According to HSE06+D3(BJ), AsS2 (P63/mmc) (remark: doubtful: it relaxed to a cell whose proportions differ from the given one's by over 8%) has an average volume per atom of 18.0 Å³ per atom.
At the PBEsol+DMFT level, Re3 Ta1 Ti1 (Fmm2) (20 GPa) shows a largest screened d-shell local moment in the paramagnetic phase of 0.069 μ_B, a max. d-shell μ_inst of 1.596 μ_B and a quasiparticle mass enhancement of 1.022.
According to MACE-MPA-0 (machine-learned potential), AgCu2 (Cmcm) has a VRH shear modulus G of 28.18 GPa, a Young's modulus (Voigt–Reuss–Hill average) of 77.65 GPa, a VRH Poisson's ratio of 0.378, a longitudinal wave speed cL in a polycrystal of 3.951 km/s, a S-wave velocity of the polycrystalline material of 1.751 km/s and a θD from elastic constants of 243.2 K.
According to DFT-r2SCAN, Ag3 Ga2 In1 Se6 (C2/m) has a lattice parameter along the a axis of 6.650 Å, a lattice constant b of 11.55 Å, a lattice parameter c of 6.962 Å, a density of 6.905 g/cm³, a mean nearest-neighbour (NN) spacing of 2.685 Å and a ∠(a, c) of the conventional cell of 108.9 degrees.
At the GFN1-xTB (tight binding) level, SnGe12C3 (Pm) (remark: without LO-TO splitting) shows a maximum zone-center phonon frequency (no LO-TO splitting) of 511 1/cm.
At the DFT (LDA) level, N3 Sc2 (P-3m1) (with the lattice vectors of U2N3) shows a min. optical phonon freq. at Γ (imag. as negative) of -183.9 1/cm.
At the DFT-HSE06 level, Cu4 Ni1 Pt2 Rh1 (I4/mmm) (-1% (001) biaxial strain) shows a N(E) within ~0.2 eV of EF of 0.610 states/eV per atom, a strain energy per atom of 1.335 meV per atom and an average of the two in-plane principal stresses (tension taken as positive) of -1.627 GPa.
At the DFT-PBEsol level, Ca1 Fe1 Ra1 S6 Sr1 (F-43m) (ferromagnetically ordered) shows an E_form of -1.16 eV per atom.
According to DFT (LDA), C14H14N4O4 (P-1) (+3% (001) biaxial strain) has a computed VBM–CBM gap of 1.41 eV.
According to DFT-PBEsol, Tl2Ni3Se4 (Fmmm) (remark: doubtful: it relaxed to a cell whose proportions differ from the given one's by over 8%) has an E_form of -0.29 eV per atom.
At the rev-vdW-DF2 level, HgF (I4/mmm) shows an average volume per atom of 19.0 Å³ per atom. Measurements on it find a volume of 18.25 Å³/atom (diffraction).
At the DFT-r2SCAN level, Ag2 P4 Pb3 Zn2 (P-3m1) (with the lattice vectors of Ca3Ag2Zn2P4) shows a computed VBM–CBM gap of 0.00 eV.